C9H9ClN2O2 (P-1): theory against experiment

### Volume
| source | value | notes |
|---|---|---|
| rVV10 | 9.629 Å³/atom | calculated |
| r²SCAN+rVV10 | 9.49 Å³/atom | calculated |
| r²SCAN+D3(BJ)-ATM | 9.733 Å³/atom | calculated |
| r²SCAN+D3(BJ) | 9.626 Å³/atom | calculated |
| HSE06+D3(BJ) | 9.951 Å³/atom | calculated |
| SevenNet-0+D3(BJ) (machine-learned potential) | 9.601 Å³/atom | calculated |
| lab | 10.20 Å³/atom | 298 K, diffraction |